{"compound": "Sr-åkermanite (distrontium magnesium disilicate)", "space_group": "P4̄2₁m", "method": "r²SCAN", "lattice parameter along the a axis [Å]": 8.016, "unit cell dimension c [Å]": 5.169, "ρ [g/cm³]": 3.676, "avg. NN distance r_NN [Å]": 1.806, "average nearest-neighbor distance around Mg (CN = 4) [Å]": 1.938, "experimental value": "a = 8.011, c = 5.164 Å (295 K, powder XRD)"}
{"compound": "willemite-II trisilicon tetranitride", "system": "N-site C (C_N), 1 in 16", "method": "GGA-PBEsol", "lattice parameter along the a axis [Å]": 6.481, "mean dopant–neighbour distance over the 3 closest atoms [Å]": 1.822, "volume change per atom [%]": 1.192}
{"compound": "tin(IV) oxide (SnO₂)", "space_group": "P3₁21", "system": "Sn-site Ga (Ga_Sn), 16.7% Ga", "method": "GGA-PBE", "lattice parameter along the a axis [Å]": 5.316, "unit cell dimension c [Å]": 6.057, "mean dopant–neighbour distance over the 4 closest atoms [Å]": 1.882, "volume change per atom [%]": -13.92}
{"compound": "Pb2HfTiO6", "space_group": "P4mm", "system": "In substituting for Pb, 1 in 6", "method": "GGA-PBE", "lattice parameter along the a axis [Å]": 5.663, "unit cell dimension c [Å]": 4.379, "mean dopant–neighbour distance over the 8 closest atoms [Å]": 2.668, "volume change per atom [%]": 0.060}